compound & symmetry & case & functional & remark & result & measured \\
\hline
tetragonal Ga2ZnZr & P4/mmm & - & r2SCAN & - & volume 16.5 Å³ per atom & - \\
orthorhombic Ga2Sc & Imma & interstitial helium atom & r2SCAN & - & change of the cell's net moment with one He atom added 0.00 μB & - \\
Mg7Cd16Zn8WSe32 & P1 & - & r²SCAN+rVV10 & - & energy of formation -0.83 eV per atom & - \\
tetragonal IrNi3Sc2Si4 (112) surface & P4mm & - & r2SCAN & - & adsorption energy of F by r2SCAN -1.592 eV & - \\
triclinic GaAuZn3S5 & P1 & - & r2SCAN & - & energy of formation -0.76 eV per atom & - \\
monoclinic GeSiSe3 & C2/m & - & HSE06 & - & net moment 0.00 μB per atom & - \\
orthorhombic Pt2YGe & Pnma & - & r²SCAN+rVV10 & - & energy of formation -1.11 eV per atom & - \\
orthorhombic Pt5Sc3 & Cmmm & - & r2SCAN & - & volume 16.7 Å³ per atom & - \\
hexagonal SrNaP & P-62m & - & HSE06 & - & computed band gap 2.05 eV & - \\
orthorhombic TiGdO3 & Pnma & - & r²SCAN+rVV10 & - & largest atomic moment 6.80 μB; magnetisation 1.20 T; lead of parallel spins over the best other order -35 meV per magnetic atom & saturation moment per atom = 1.2 μB (single crystal, magnetometry) \\
rhombohedral Zn7Ti6 & R-3m & - & r2SCAN & the magnetic order is undecided & net moment 0.00 μB per atom & - \\
trigonal TiPrSbO6 & P312 & - & r2SCAN & 4f moments left out & net moment 0.00 μB per atom & - \\
Sr3Ga2O6 & I4/mmm & - & r²SCAN+rVV10 & or more & hole mass in the heaviest direction 50 mₑ & - \\
monoclinic Sr2GeO4 & P2_1/c & - & HSE06 & - & net moment 0.00 μB per atom & - \\
La6Rh3Ir & P21/m & - & r²SCAN+rVV10 & - & net moment 0.00 μB per atom & - \\
orthorhombic CeSr2O4 & Pbam & - & r²SCAN+rVV10 & - & bulk modulus 107 GPa & - \\
monoclinic SnCu3P7 & P2_1/m & - & HSE06 with spin-orbit coupling where it matters, averaged at 300 K, over all directions & - & mean hole mass in HSE06 0.57 mₑ & - \\
CoGa3 & P42/mnm & - & r2SCAN & - & net moment 0.00 μB per atom & - \\
trigonal Mg2SrSb2 & P-3m1 & - & r²SCAN+rVV10 & - & shear modulus 30 GPa; Young's modulus 72 GPa & - \\
tetragonal AlCdAgTe3 & P-4 & neutral silver vacancy, Ag-rich regime & r²SCAN+rVV10 & - & defect formation energy 0.59 eV & - \\
beta′-MoO3 & P2_1/c & - & r²SCAN+U & - & energy of formation -1.90 eV per atom & MoO3 (Pnma): formation enthalpy = -745.3 kJ/mol (298 K, Kubaschewski thermochemical tables) \\
monoclinic MoLuO4 & P2/c & - & HSE06 & - & computed band gap 1.65 eV & - \\
monoclinic ZnGeSbAs & Cc & - & HSE06 with spin-orbit coupling where it matters, averaged at 300 K, over all directions & - & mean hole mass in HSE06 0.23 mₑ & - \\
C54 TiGe2 (311) surface & - & - & r2SCAN & on (311), O next to Ti, H to Ge & energy of H2O's fragments side by side in r2SCAN -1.29 eV & - \\